Q: What does HISS give for HfTi2 in P-62m (on the lattice of HfZr2)?
A: The calculated band gap is 0.00 eV.

Q: What does evGW0@PBEsol give for SrSiN$_{2}$ in I$\bar{4}$2d?
A: The calculated smallest direct gap is 5.070 eV.
As measured, SrSiN2 (P21/c) has a band gap of 4.2 eV (powder, diffuse reflectance).

Q: What does DFT-PBEsol give for Y6Zn4InGa in C2/m?
A: The lowest optical phonon at the zone centre (negative if imaginary) is 68.67 cm⁻¹.

Task: estimate the DFT-PBEsol result for W$_{2}$N in P6$_{3}$/mmc.
Answer: volume 12.0 Å³ per atom